First-principles data

| Formula | Symmetry | Case | Theory | Remark | Result | expt. |
|---|---|---|---|---|---|---|
| AgAl2S4 (silver aluminum sulfide) | I4/mmm | - | PBE | - | electronic density of states near the Fermi level (within about 0.2 eV) 0.549 states/eV per atom | - |
| Mn2CoAgSb2 (manganese cobalt silver antimonide) | R3m | - | MACE-MPA-0 (machine-learned potential) | - | frequency of the lowest Γ-point optical mode (negative values denote imaginary frequencies) 64.17 cm-1 | - |
| Sr5Al9 | R-3m | -1% biaxial strain in the (0001) plane | PBE | - | unit cell dimension a 5.807 Å; unit-cell parameter c 35.88 Å; calculated density 3.237 g/cc; ⟨dNN⟩ 2.978 Å; shortest Al–neighbor distance in the first coordination shell 2.714 Å; maximum distance from Al to its first-shell neighbors 3.429 Å | unstrained Sr5Al9 (R-3m): a = 5.881, c = 35.71 Å (diffraction) |
| 2H delafossite copper aluminum oxide | - | biaxial ε∥ = -3.6%, (0001) plane | PBEsol | - | V/N 9.3 Å³/atom | unstrained CuAlO2 (P63/mmc): volume = 9.99 Å³/atom (diffraction) |
| Ga2SeS | - | isolated sheet | PBE | - | E_vac − E_VBM 5.48 eV | - |
| Ag2CuSn | Pmn21 | -0.5% biaxial strain in the (001) plane | r2SCAN | - | electronic density of states near the Fermi level (within about 0.2 eV) 0.258 states/eV per atom; E(ε) − E(0) 0.335 meV/atom; mean biaxial stress (tension positive) -0.559 GPa | - |
| double perovskite strontium magnesium tungstate | I4/m | - | PBE | - | εs 23.3 | - |
| CsCl-type cesium auride | - | - | SevenNet-l3i5+D3(BJ) (machine-learned potential) | - | V/N 38.4 Å³/atom | volume = 38.71 Å³/atom (diffraction) |
| Pb2SSe | R-3m | biaxial ε∥ = +4.5%, (0001) plane | PBEsol | - | unit cell dimension a 4.435 Å; unit-cell parameter c 19.74 Å; calculated density 7.784 g/cc; ⟨dNN⟩ 3.025 Å; shortest Se–neighbor distance in the first coordination shell 3.082 Å; maximum distance from Se to its first-shell neighbors 3.082 Å | - |
| InGa2N3 (indium gallium nitride) | Cm | biaxial ε∥ = -2%, (100) plane | PBE | - | hole eff. mass (directional harmonic avg.) 0.271 m₀; E(ε) − E(0) 9.427 meV/atom; mean biaxial stress (tension positive) -5.753 GPa | - |
| Zr3Nb2Cr3N8 (zirconium niobium chromium nitride) | Pm | - | PBEsol | - | ⟨d⟩ from the Zr site to its 6 NNs 2.226 Å | - |
| YCuMn3O8 (yttrium copper manganese oxide) | P3m1 | - | r2SCAN | - | net magnetization 0.69 μB per atom | - |
| GaAlN2 (gallium aluminum nitride) | Cm | biaxial ε∥ = -1.2%, (001) plane | SevenNet-l3i5 (machine-learned potential) | - | E(ε) − E(0) 3.502 meV/atom; mean biaxial stress (tension positive) -4.248 GPa | - |
| InGaSbAs | P3m1 | - | PBE | - | V/N 30.1 Å³/atom | - |
| In5N2As3 | R3m | +1.6% uniaxial strain along [0001], other dimensions held | r2SCAN | - | computed band gap Eg 0.00 eV | - |
| ZrSn2S3Se3 | Cm | - | rev-vdW-DF2 | - | ΔEf -0.75 eV per atom | - |
| Cs2LiMnC6N6 | Fm-3m | ε_[110] = -2%, uniaxial | PBE | - | calculated density 2.608 g/cc; ⟨dNN⟩ 1.610 Å; shortest N–neighbor distance in the first coordination shell 1.177 Å; maximum distance from N to its first-shell neighbors 1.178 Å; mean transverse normal strain 1.017 % | - |
| Mn-Au-Zn compound Mn2AuZn | P4/mmm | ε_[110] = +2.25%, uniaxial | PBE | not the ground state | unit cell dimension a 3.224 Å; unit-cell parameter c 5.958 Å; calculated density 9.981 g/cc; ⟨dNN⟩ 2.694 Å; shortest Au–neighbor distance in the first coordination shell 2.751 Å; maximum distance from Au to its first-shell neighbors 3.224 Å | - |
| cubic lithium bismuthide | Fm-3m | ε_[111] = -0.75%, uniaxial | PET-OMat-S (machine-learned potential) | without LO-TO splitting | highest optical phonon frequency at Γ 318 cm-1 | - |
| Hf3WSi2 (hafnium tungsten silicide) | C2 | at the lattice parameters of Ta3WSi2 | PBE | - | electronic density of states near the Fermi level (within about 0.4 eV) 0.503 states/eV per atom | - |
| γ-triphosphorus pentanitride | Imm2 | biaxial ε∥ = -2.4%, (001) plane | PET-OMat-S+D3(BJ) (machine-learned potential) | - | V/N 8.9 Å³/atom | unstrained P3N5 (Imm2): volume = 9.25 Å³/atom (diffraction) |
| Sn2Ge5C | P3m1 | - | LDA | - | V/N 22.7 Å³/atom | - |
| BeMgO2 (beryllium magnesium oxide) | P3m1 | - | SevenNet-0 (machine-learned potential) | - | Voigt–Reuss–Hill shear modulus 47.98 GPa; Young's modulus E in the Hill approximation 128.7 GPa; elastic constant C11 191.7 GPa; elastic constant C12 107.0 GPa; elastic constant C13 87.07 GPa; elastic constant C33 282.6 GPa | - |
| FeNi4S8 | R-3m | - | LDA | - | electronic density of states near the Fermi level (within about 0.4 eV) 0.695 states/eV per atom; spin polarization P close to the Fermi level -25.68 %; max. atomic spin moment ms 2.527 Bohr magnetons | - |